{"formula": "ruthenia (RuO2)", "sg": "#136", "xc": "optB88-vdW", "volume [A^3/atom]": 11, "observed": "volume 10.46 Å³/atom (diffraction)"}
{"formula": "ordered Cd0.5Zn0.5Te", "sg": "#115", "xc": "PBE", "volume [A^3/atom]": 33}
{"formula": "W2NbMoGe2Si6", "sg": "#6", "xc": "PBEsol", "a-axis length [angstrom]": 6.487, "cell parameter along the b axis [angstrom]": 3.235, "c [angstrom]": 8.000, "mass density [g/cm³]": 8.609, "mean nearest-neighbour (NN) spacing [angstrom]": 2.617, "β (conventional cell) [°]": 90.01}
{"formula": "Pt3SSe5", "sg": "P3m1", "xc": "rev-vdW-DF2", "a-axis length [angstrom]": 3.750, "c [angstrom]": 14.89, "mass density [g/cm³]": 9.267, "mean nearest-neighbour (NN) spacing [angstrom]": 2.514}
{"formula": "ordered W0.5Mo0.5N", "sg": "#25", "xc": "PBEsol", "lowest zone-centre optic mode frequency (negative when imaginary) [cm⁻¹]": 111.2}
{"formula": "TaNbO5", "sg": "#11", "case": "+1.2% strain applied along the [010] axis", "xc": "PBE", "remark": "doubtful", "electron effective mass [m_e]": 0.42}
{"formula": "Ta3W2C5", "sg": "R-3m", "case": "+3% biaxial strain in the (0001) plane, other dimensions held", "xc": "r2SCAN", "remark": "doubtful", "density of states N(E) averaged over approximately EF ± 0.2 eV [states/eV per atom]": 0.365}
{"formula": "ordered Sn0.2Si0.8", "sg": "#5", "xc": "PBEsol", "mass density [g/cm³]": 3.421, "mean nearest-neighbour (NN) spacing [angstrom]": 2.398, "a-axis length [angstrom]": 12.57, "cell parameter along the b axis [angstrom]": 5.648, "c [angstrom]": 8.894, "β (conventional cell) [°]": 134.8}
{"formula": "Y6AlN7", "sg": "#12", "xc": "r2SCAN+rVV10", "ΔEf [eV/atom]": -1.8}
{"formula": "ordered AlTe0.25Se0.25S0.5", "case": "free-standing 2D crystal", "xc": "LDA", "remark": "doubtful", "ionization energy [eV]": 5.5}
{"formula": "γ-trigermanium tetranitride", "xc": "LDA", "remark": "doubtful", "hole effective mass mh* harmonically averaged over directions [m_e]": 0.737}
{"formula": "ordered Hf0.5Zr0.5N", "sg": "#123", "xc": "PBEsol", "c13 [GPa]": 107.8, "c33 [GPa]": 611.6, "c44 [GPa]": 123.5, "Poisson's ratio νH in the Hill approximation": 0.253, "polycrystalline longitudinal sound velocity [km/s]": 6.826, "transverse sound velocity vt of the polycrystalline aggregate [km/s]": 3.927}
{"formula": "KRbCd2O3", "sg": "#166", "case": "at 3 gigapascals", "xc": "PBE", "dilatation ΔV/V [%]": -19.64}
{"formula": "BeHg3Zn2S6", "sg": "#8", "xc": "GLLB-SC", "hole effective mass mh* harmonically averaged over directions [m_e]": 0.400}
{"formula": "Si5C3Ge2", "sg": "#160", "xc": "PW91", "remark": "doubtful: it includes the strain energy of another functional's geometry", "ΔEf [eV/atom]": 0.3}
{"formula": "ordered CoNiSi0.75Ge0.25", "sg": "#6", "case": "-2% strain applied along the [010] axis", "xc": "GFN1-xTB (tight binding)", "E(ε) − E(0) [meV/atom]": 0.889, "uniaxial normal stress (compression negative) [GPa]": -1.345}
{"formula": "B2 CoAl", "sg": "Pm-3m", "xc": "MS2", "volume [A^3/atom]": 11}
{"formula": "ordered Cd0.75Hg0.25S", "sg": "#156", "xc": "PBE", "calculated energy gap [eV]": 0.4}
{"formula": "Ge5Si7", "sg": "#8", "case": "-0.5% isotropic strain within the (001) plane", "xc": "GFN1-xTB (tight binding)", "calculated minimum direct energy gap [eV]": 0.496}
{"formula": "cadmium dibromide (CdBr2)", "case": "free-standing 2D crystal", "xc": "PBEsol+D3(BJ)", "ionization energy [eV]": 7.1}
{"formula": "YLuSe2F2", "sg": "R-3m", "case": "-1.6% biaxial strain in the (0001) plane", "xc": "MACE-MPA-0 (machine-learned potential)", "volume [A^3/atom]": 21}
{"formula": "TaInSe2", "sg": "P-6m2", "xc": "PBE", "density of states N(E) averaged over approximately EF ± 0.2 eV [states/eV per atom]": 0.435, "mean carrier speed at the Fermi energy [10⁵ m/s]": 4.628, "free-carrier plasma energy averaged over all directions [eV]": 3.501, "ab-plane unscreened plasma frequency [eV]": 3.796, "c-axis Drude plasma frequency [eV]": 2.819, "direction-averaged ρλ [10⁻¹⁶ Ω m²]": 22.64}
{"formula": "Ca2TiRuO6", "sg": "#87", "xc": "r2SCAN", "mass density [g/cm³]": 4.766, "mean nearest-neighbour (NN) spacing [angstrom]": 2.043, "a-axis length [angstrom]": 5.380, "c [angstrom]": 7.827, "mean distance between the calcium site and the 12 closest atoms [angstrom]": 2.728}
{"formula": "TmFe2In", "sg": "#225", "xc": "MACE-MPA-0 (machine-learned potential)", "ΔEf [eV/atom]": 0.1}
{"formula": "NiAs-type CrSb", "sg": "P63/mmc", "case": "started as P63/mmc", "xc": "AM05", "density of states N(E) averaged over approximately EF ± 0.4 eV [states/eV per atom]": 0.578, "electron spin polarization in an energy window around EF [%]": 34.28, "highest spin magnetic moment among all atomic sites [Bohr magnetons]": 3.014, "observed": "ordered moment 2.7 μB (B8_1 (NiAs type), for Cr, given as 2S, below Neel point, neutron diffraction)"}
{"formula": "W2MoO9", "sg": "Cmmm", "case": "+3.38% shear strain between [001] and [100]", "xc": "PET-MAD-S 1.6 (machine-learned potential)", "E(ε) − E(0) [meV/atom]": 3.188, "shearing stress [GPa]": 1.990}
{"formula": "ditantalum pentoxide (Ta2O5)", "sg": "#65", "case": "under uniaxial strain of +2.4% in the [010] direction, other dimensions fixed", "xc": "PBEsol", "calculated minimum direct energy gap [eV]": 2.773, "observed": "unstrained Ta2O5 (Amm2): band gap 4.0 eV (powder, diffuse reflectance)"}
{"formula": "Li2BiNbO6", "sg": "#38", "case": "+1.5% strain applied along the [010] axis", "xc": "PBEsol", "volume [A^3/atom]": 15}
{"formula": "HfSi2", "sg": "Fddd", "case": "on the lattice of VSi2", "xc": "PBE", "density of states N(E) averaged over approximately EF ± 0.2 eV [states/eV per atom]": 0.264}
{"formula": "Ga2AlP2As", "sg": "#156", "case": "+2% strain applied along the [1-100] axis", "xc": "PBEsol", "a-axis length [angstrom]": 3.955, "c [angstrom]": 9.533, "mass density [g/cm³]": 3.951, "mean nearest-neighbour (NN) spacing [angstrom]": 2.375, "shortest Ga–neighbor distance in the first coordination shell [angstrom]": 2.357, "maximum first-shell Ga–neighbour separation r_max [angstrom]": 2.450}
{"formula": "Al4AsPN2", "sg": "P-42m", "xc": "vdW-DF-cx", "volume [A^3/atom]": 16}
{"formula": "Al5InN6", "sg": "#164", "case": "+5.4% [1-100]/[0001] shear strain", "xc": "LDA", "calculated energy gap [eV]": 2.7}